{"formula": "FeCoB2", "sg": "Pmn21", "case": "+1% biaxial strain in the (001) plane", "xc": "GGA-PBE", "net magnetization [Bohr magnetons per atom]": 0.28}
{"formula": "BaSrCrBiSe6", "sg": "F-43m", "xc": "LDA+U", "net magnetization [Bohr magnetons per atom]": 0.30}
{"formula": "WTi2VO8", "sg": "Pm", "xc": "r²SCAN", "net magnetization [Bohr magnetons per atom]": 0.17}
{"formula": "Mn3Co2Ni", "sg": "P4/mmm", "case": "(001)-plane biaxial strain: -1.6%", "xc": "GGA-PBE", "net magnetization [Bohr magnetons per atom]": 2.15}
{"formula": "Pb2ZrRuO6", "sg": "P4/mmm", "xc": "GGA-PBE", "net magnetization [Bohr magnetons per atom]": 0.21}
{"formula": "spinel Ni2GeO4", "xc": "PBE+U", "net magnetization [Bohr magnetons per atom]": 0.00}
{"formula": "cubic perovskite SrFeO3", "sg": "Pm-3m", "xc": "LDA", "net magnetization [Bohr magnetons per atom]": 0.67, "experiment": "saturation moment per atom = 0.7 μB (in a saturating field, 4 K, pulsed-field magnetization along [111])"}
{"formula": "RhCo", "sg": "Imma", "xc": "GGA-PBE", "net magnetization [Bohr magnetons per atom]": 0.99}
{"formula": "Mn3CoAg3O8", "sg": "P-1", "xc": "PBE+U", "net magnetization [Bohr magnetons per atom]": 0.87}
{"formula": "Li2FeO3", "sg": "Cmc2_1", "case": "(100)-plane biaxial strain: +1%", "xc": "LDA+U", "net magnetization [Bohr magnetons per atom]": 0.00}
{"formula": "Ti2V2Mn2FeCo", "sg": "P4mm", "case": "uniaxial [001] strain of +2%, laterally clamped", "xc": "GGA-PBEsol", "net magnetization [Bohr magnetons per atom]": 0.09}
{"formula": "AgCuCoSn", "sg": "F-43m", "case": "under 5 GPa pressure", "xc": "r²SCAN", "remark": "doubtful", "net magnetization [Bohr magnetons per atom]": 0.39}
{"formula": "CaMn2SbBi", "sg": "P3m1", "xc": "RPBE", "net magnetization [Bohr magnetons per atom]": 0.00}
{"formula": "CeRu2Si2", "sg": "I4/mmm", "xc": "PBE+SOC", "net magnetization [Bohr magnetons per atom]": 0.05}
{"formula": "Lu2CoZrO6", "sg": "Fm-3m", "xc": "HSE", "net magnetization [Bohr magnetons per atom]": 0.09}
{"formula": "RuBiO3", "sg": "Pm-3m", "xc": "GGA-PBE", "net magnetization [Bohr magnetons per atom]": 0.22}
{"formula": "LiMn3Fe4O12", "sg": "Im-3", "xc": "PBE+U", "net magnetization [Bohr magnetons per atom]": 1.50}
{"formula": "Ba3V2O7", "sg": "I4/mmm", "xc": "PBE+U", "net magnetization [Bohr magnetons per atom]": 0.00}
{"formula": "KNi2ZnF7", "sg": "Imma", "xc": "r²SCAN", "net magnetization [Bohr magnetons per atom]": 0.00}
{"formula": "tapiolite FeTa2O6", "case": "collinear AFM, moments changing sign from one (001) plane to the next", "xc": "r²SCAN", "net magnetization [Bohr magnetons per atom]": 0.00}
{"formula": "Cd2MnO3", "sg": "Immm", "xc": "PBE+U", "net magnetization [Bohr magnetons per atom]": 0.00}
{"formula": "TiRhAl2", "sg": "I4/mmm", "case": "lattice parameters set to TiCoAl2 values", "xc": "GGA-PBEsol", "net magnetization [Bohr magnetons per atom]": 0.32}
{"formula": "AgCo", "sg": "P-6m2", "xc": "PW91", "net magnetization [Bohr magnetons per atom]": 0.83}
{"formula": "ordered W0.5Mo0.5Co3", "sg": "P-6m2", "xc": "WC", "net magnetization [Bohr magnetons per atom]": 0.19}